Simulation summary

According to r2SCANh, trigonal lanthanum aluminum oxide (LaAlO3) (P3m1, trigonal) has a theoretical band gap E_g of 3.74 eV. As measured, LaAlO3 (R-3c) has a band gap of 5.6 eV (single crystal, optical measurement).

According to PBE, tetragonal LuNaO2 (I4_1/amd, tetragonal) ((001) in-plane biaxial strain of +1.5%) has a min. optical phonon freq. at Γ (imag. as negative) of 99.55 cm-1, an average electronic part of the relative permittivity of 3.655, a mean long-wavelength refractive index of 1.912 and a signed birefringence (n_ε − n_ω) of 0.013.

At the PBE level, orthorhombic FeTiBi2O6 (Amm2, orthorhombic) ((001) in-plane biaxial strain of -1.5%) shows a volume per atom of 15.5 Å3/atom.

At the GFN1-xTB (tight binding) level, NiSi2 (Fm-3m) (-3% uniaxial strain along [001], other dimensions held) shows an E_strain of 4.117 meV/atom and a uniaxial stress σ (positive in tension) of -3.382 GPa.